Simulation summary

ZrTa4C5 (space group #166), ε_biax = -3% in the (0001) plane
functional: PET-OMAD-S (machine-learned potential)
V/N: 11 Å³ per atom

B2 AlRu
functional: r²SCAN
electronic density of states near the Fermi level (within about 0.2 eV): 0.719 states/eV per atom
Fermi velocity averaged over the Fermi surface: 6.068 10⁵ m/s

B3P2As (space group #119), uniaxial strain ∥ [100]: -1%
functional: GGA-PBEsol
hole eff. mass (directional harmonic avg.): 0.259 m₀
energy difference ΔE with respect to the unstrained lattice: 1.422 meV/atom
uniaxial stress σ (positive in tension): -3.662 GPa

BaSrTi2O6 (space group #107)
functional: GGA-PBEsol
V/N: 12 Å³ per atom

ZrSSe (space group #12), uniaxial strain ∥ [010]: -0.75%
functional: GFN1-xTB (tight binding)
remark: doubtful: it relaxed to a cell whose proportions differ from the given one's by over 8%
V/N: 23 Å³ per atom

LiAg3O2 (space group #72), [010]–[001] shear strain: +3.38%
functional: GGA-PBEsol
calculated minimum vertical band gap: 0.823 eV

SnWO5 (space group #107), at a pressure of 20 GPa
functional: PBE+SOC
V/N: 15 Å³ per atom

h-BN (space group P63/mmc), +1% uniaxial strain along [1-100]
functional: HSE06@PBE
calculated minimum vertical band gap: 4.801 eV
experiment: BN (hexagonal (layered), P63/mmc): smallest direct gap = 6.42 eV (film, 300 K, photocurrent excitation spectroscopy)

GeS (space group Cmcm)
functional: r²SCAN
remark: doubtful: it includes the strain energy of another functional's geometry
E_f: -0.2 eV per atom
experiment: GeS (Pnma): formation enthalpy = -69 kJ/mol (298 K)

Fe3O4 (space group #227)
functional: CHGNet 0.3.0 (machine-learned potential)
V/N: 11 Å³ per atom
experiment: volume = 10.51 Å³/atom (14 K, diffraction)

TiReS2Se2 (space group #156)
functional: rVV10
remark: doubtful: it includes the strain energy of another functional's geometry
E_f: -0.6 eV per atom

GeSi6C7 (space group #160)
functional: PET-OMat-S (machine-learned potential)
remark: without LO-TO splitting
top zone-centre optical mode: 907 cm⁻¹

ScBAlN3 (space group #156)
functional: GGA-PBEsol
D_calc: 3.414 g/cm^3
mean nearest-neighbor separation: 1.762 Å
cell parameter a: 3.039 Å
unit-cell edge length c: 7.588 Å
avg. NN distance at the B site (4 neighbors): 1.751 Å

HgCd3S2Se2 (space group #156), ε_biax = +2% in the (0001) plane
functional: r²SCAN
cell parameter a: 4.348 Å
unit-cell edge length c: 13.64 Å
D_calc: 5.651 g/cm^3
mean nearest-neighbor separation: 2.608 Å
shortest Se nearest-neighbour distance: 2.654 Å
longest Se–neighbour distance in the first coordination sphere: 2.674 Å

ordered Hf0.5Ti0.5O2 (space group #12), ε_biax = +0.8% in the (001) plane
functional: GGA-PBEsol
calculated Eg: 2.7 eV
experiment: Hf0.5Ti0.5O2 (orthorhombic, Pbcn): optical gap = 3.42 eV (film, annealed, indirect allowed transition, XPS Hf:Ti 0.38:0.62, optical absorption)

In2GaAlN4 (space group #156), P3m1 ordered phase, 10% dissimilar pairs
functional: HSE06@PBE
calculated Eg: 1.2 eV